Benchmark for CdIn2Te4 (I-4)

### Lattice thermal conductivity at 300 K
| source | value | notes |
|---|---|---|
| Boltzmann equation in PET-MAD, on a structure that the potential relaxed and DFT didn't, by the Boltzmann equation in a learned potential | 2.86 W/(m K) | calculated |
| measured | 1.2 W/(m K) | thermal conductivity, 300 K |